Al4As3InP2 (Imm2) by PET-OMAD-S (machine-learned potential) → elastic Debye temperature 358.7 K
AsLaO4 (I4_1/amd) by r2SCAN (remark: without LO-TO splitting) → highest zone-center phonon 854 cm⁻¹
As4BeSn2Zn (I-42m) by r2SCAN → volume 23.7 Å³ per atom
TaRhCoCu (F-43m) by HSE06 → density of states within about 0.2 eV of the Fermi level 0.150 states/eV per atom, mean Fermi velocity 5.086 10⁵ m/s, shear modulus (Hill average) 78.18 GPa, Young's modulus (Hill average) 211.7 GPa, elastic constant C11 291.0 GPa, elastic constant C12 216.1 GPa
CoMgMn3O8 (P6_3mc) by r2SCAN (remark: not the ground state) → bulk modulus 168 GPa
Co2Ga2LaZr (P-3m1) by r2SCAN → density 7.235 g/cm³, mean distance to the nearest neighbour 2.609 Å, lattice constant a 4.239 Å, lattice constant c 7.188 Å, mean distance from the Ga site to its 4 nearest neighbours 2.512 Å
HfNiSi4 (C2/m) by PET-OMat-S (machine-learned potential) → volume 15.7 Å³ per atom
B2 AlNi, [110] axis strained uniaxially by +2% by mBEEF → volume 11.7 Å³ per atom; vs lab value: unstrained AlNi (Pm-3m): volume = 11.96 Å³/atom (diffraction)
CdMnTe2 (Pmm2) by TASK (remark: not the ground state) → largest spin moment on one atom 4.569 μB
Mg3Rh2Cu (Cmmm) by r2SCAN+rVV10 → formation energy -0.37 eV per atom
Ga3Hf2Zr (Cmmm) by HISS (remark: without LO-TO splitting) → highest zone-center phonon 228 cm⁻¹
GaAl5P5As (Cm), -2% biaxial strain in the (001) plane by r2SCAN → longest distance from As to its first shell of neighbours 2.428 Å, strain normal to the (001) plane 1.218 %